First-principles data

[DFT (r2SCAN)] Ta2Nb2CrC5 in No. 166, Hf_Ta, 1 in 8: substitutional energy = -0.8 eV
[r2SCAN+D3(BJ)] HfTiS4 in No. 12, freestanding sheet, 2 layers: calculated Eg = 0.7 eV
[MS1] K2Sb2SeTe3 in P1, neutral H interstitial, 32-atom cell: calculated max. energy gap near EF = 0.853 eV, calculated occupied-unoccupied gap = 0.000 eV
[DFT (PBEsol)] MgCdSe2 in No. 26, neutral Vac_Se (site 2 of 2), 32-atom cell, from the pure elements: formation enthalpy = 3.0 eV
[r2SCAN+rVV10] wolframite-type NiMoO4 in No. 13, Si_O (next to 2 Mo and 1 Ni), 1 in 32 (remark: not the ground state): calculated max. energy gap near EF = 0.497 eV, calculated occupied-unoccupied gap = 0.000 eV; vs measured: undoped NiMoO4 (P2/c): band gap = 1.7 eV (polycrystal, 295 K, optical reflectance edge)
[DFT (r2SCAN)] Zr3IrN in No. 63, neutral B_i, 30-atom cell: maximum change in position of a host atom = 0.281 angstrom
[r2SCAN+rVV10] half-Heusler TiFeTe, Cl_Te, 1 in 16: net magnetic moment of the simulation cell (spin only) = 0.995 μB, largest atomic spin magnetic moment = 0.221 μB
[r2SCAN+rVV10] Y2Ni2Te in No. 187: formation energy = -0.9 eV per atom
[hybrid DFT (HSE06)] Sc10Sn3Sb3 in P31m: average DOS within approximately ±0.4 eV of the Fermi level = 0.561 states/eV per atom
[DFT (r2SCAN)] K2ThAu2Te4 in No. 12 (remark: doubtful): conduction-band effective mass = 0.70 m_e
[PBEsol+D3] Cs2PbSn2Te4 in No. 12: conduction-band effective mass = 0.25 m_e
[r2SCAN+D3(BJ)-ATM] In8Te3Se4S in No. 156, neutral Vac_In (site 3 of 8), 48-atom cell, from the pure elements: formation enthalpy = 3.3 eV
[hybrid DFT (HSE06)] InAlN2 in No. 31, neutral Vac_N (site 3 of 4), 32-atom cell, from the pure elements: formation enthalpy = 4.4 eV
[DFT (r2SCAN)] NbCo9Al2 in No. 123: average DOS within approximately ±0.4 eV of the Fermi level = 0.795 states/eV per atom, spin polarisation of the electronic states near the Fermi level = -69.70 %, largest atomic spin magnetic moment = 1.594 μB
[r2SCAN+SOC] SrMgIn3 in No. 119: average DOS within approximately ±0.4 eV of the Fermi level = 0.246 states/eV per atom
[sX-LDA] LaBiO2I2 in No. 99: threshold energy for strong absorption (10 per micrometer) = 3.582 eV, reflectance at 589 nm = 19.83 %, index of refraction at 589 nm = 2.606, k (589 nm) = 0.000, index of refraction at 193 nm = 1.602, k (193 nm) = 1.568